DFT results

* Ba3SrGe2O8 (space group Amm2): BEEF-vdW calculated band gap 2.26 eV
* Hf2 N2 Se1 (space group P63/mmc, No. 194), under biaxial strain of -0.8% in the (0001) plane: PBEsol average electron effective mass 0.41 m0
* ScRhSi (space group Pnma): r2SCAN+SOC calculated band gap 0.00 eV
* TaZrCo4Mo2 (space group P-4m2), on the lattice of TaNbCo4Mo2: PBEsol calculated band gap 0.00 eV
* potassium tetrathioarsenate (space group I-43m, No. 217): r2SCAN+D3(BJ)-ATM static dielectric constant 7.5
* gold tin antimonide Au2SnSb (space group P-6m2, No. 187): PBEsol (remark: doubtful) mean carrier speed at the Fermi energy 8.270 10⁵ m/s
* cesium magnesium beryllium arsenide CsMg2Be2As3 (space group Pmmm, No. 47): PBEsol average electron effective mass 0.34 m0
* yttrium nickel aluminum silicide YNiAl4Si2 (space group R-3m, No. 166): r2SCAN+rVV10 E_f -0.49 eV per atom
* Nb2O5 (space group P-1), at 4 GPa: G0W0+BSE ground-state direct-exciton binding energy 0.530 eV, E_opt (first bright exciton) 4.216 eV, refractive index at λ = 589 nm from the Bethe–Salpeter equation 2.360 [experiment: Nb2O5 (B, C2/c) at ambient pressure: refractive index = 2.64 (at 632.8 nm)]
* Cd3Zn4S5Se2 (space group R3m): PBEsol E_f -0.65 eV per atom
* lanthanum tin silver nitride LaSnAgN (space group Cmcm, No. 63): r2SCAN DOS within ~0.2 eV of E_F 0.414 states/eV per atom
* Mn-Au-In compound MnAu4In3 (space group I4/mmm, No. 139): MACE-MPA-0 (machine-learned potential) mean atomic volume 19.7 Å3/atom
* A15 V3Au: PBEsol+DMFT largest persistent d-electron local moment in the paramagnet 0.520 Bohr magnetons, largest instantaneous d-shell magnetic moment 1.994 Bohr magnetons, quasiparticle mass enhancement 1.520
* diindium trioxide (space group Cmc21, No. 36), under biaxial strain of +1.5% in the (001) plane: r2SCAN mean atomic volume 19.7 Å3/atom [experiment: unstrained In2O3 (R-3c): volume = 12.61 Å³/atom (diffraction)]
* niobium cobalt silicide NbCo3Si2 (space group P4/mmm, No. 123): SevenNet-0 (machine-learned potential) E_f -0.45 eV per atom
* Ge2 Ir3 Ni3 Si2 (space group Cm, No. 8): r2SCAN calculated band gap 0.00 eV
* α-Ga4GeO8: r2SCAN mean atomic volume 10.9 Å3/atom [experiment: volume = 10.84 Å³/atom (diffraction)]
* CoAu3In3Sn (space group Pmm2), no spin: r2SCAN calculated band gap 0.00 eV
* copper(I) ferrite (space group P63/mmc, No. 194), UUDD spin arrangement: MN15-L maximum spin magnetic moment on a single atom 1.124 Bohr magnetons [experiment: CuFeO2 (delafosite, R-3m): ordered moment = 4.4 μB (for Fe)]
* yttrium aluminum oxide Y3AlO6 (space group R3, No. 146): HSE06@PBE calculated E_g^dir 6.481 eV
* B2 Ge1 Mg1 O6 (space group R-3, No. 148), P = 4 GPa: HSE06 ΔV/V -2.331 %
* hafnium telluride Hf3Te (space group I-4, No. 82): HSE06 mean atomic volume 22.1 Å3/atom
* Ta-Rh-Co-Zn compound TaRhCoZn (space group F-43m, No. 216): WC (remark: without LO-TO splitting) highest-frequency Γ mode without LO–TO splitting 212 cm-1
* Rh-Zn compound Rh3Zn (space group Imm2, No. 44), under biaxial strain of +1.5% in the (100) plane: r2SCAN DOS within ~0.2 eV of E_F 0.720 states/eV per atom, mean carrier speed at the Fermi energy 4.126 10⁵ m/s, mean in-plane normal stress in the tension-positive convention 6.385 GPa